Calculated properties

Formula; Symmetry; Case; Theory; Remark; Result; expt.
Al3BN4; Imm2; -; HLE17; -; calculated band-gap energy 3.41 eV; -
PdNi₅Te₆Se₂; R3m; +1% (0001) biaxial strain; GAM; -; DOS within ~0.4 eV of EF 0.646 states/eV per atom; -
C₂H₆Cd; P2₁/c; 2 GPa; optPBE-vdW; -; atomic volume 9.5 Å³ per atom; C2H6Cd (P21/c) at ambient pressure: volume = 11.16 Å³/atom (150 K, diffraction)
TiNb₂Si₂; P4/mbm; -; optB86b-vdW; -; DOS within ~0.2 eV of EF 0.292 states/eV per atom; -
V₄CoNi₃Si₄; Pmm2; -; DFT-r2SCAN; -; "cell length a 3.802 Å; b lattice parameter 3.810 Å; cell parameter along the c axis 11.08 Å; theoretical density 5.702 g/cm³; average nearest-neighbor distance 2.311 Å"; -
NaLaHf₂O₆; R3; -; DFT-PBEsol; -; "Voigt–Reuss–Hill shear modulus 70.21 GPa; polycrystalline Young's modulus (Hill) 182.4 GPa; C12 122.7 GPa; C13 94.24 GPa; C33 195.3 GPa"; -
Mo2SSe3; P3m1; +1.5% biaxial strain in the (0001) plane; GFN1-xTB (tight binding); doubtful: it relaxed to a cell whose proportions differ from the given one's by over 8%; "ΔE vs. the undeformed cell 4.240 meV atom⁻¹; mean in-plane stress (negative in compression) 2.285 GPa"; -
C₇H₁₃ClN₂O₅; P2₁/c; shear strain of +1.2% between the [001] and [010] directions; HSE06+D3(BJ); doubtful: the cell isn't fully relaxed; "calculated Eg (direct) 6.365 eV; stress in shear 0.039 GPa"; -
YInMn₂O₇; Imma; -; DFT-PBEsol; -; "Voigt–Reuss–Hill shear modulus 103.5 GPa; polycrystalline Young's modulus (Hill) 267.3 GPa; largest single-site spin moment (m_max) 2.570 μ_B; VRH Poisson's ratio 0.291; isotropic aggregate VP 7.623 km/s; transverse sound velocity vt of the polycrystalline aggregate 4.139 km/s"; -
Ru₃Rh₂NiAl₂; P4/mmm; -; PET-OMat-S (machine-learned potential); without LO-TO splitting; highest phonon wavenumber at q = 0 (without LO–TO splitting) 324 cm^-1; -
Zn₄Sn₃SiP₈; C2; +1.2% (001) biaxial strain; DFT-PBEsol; -; atomic volume 21.7 Å³ per atom; -
Ba2N6IBr; Pm; -; PET-MAD-S 1.6 (machine-learned potential); -; atomic volume 21.9 Å³ per atom; -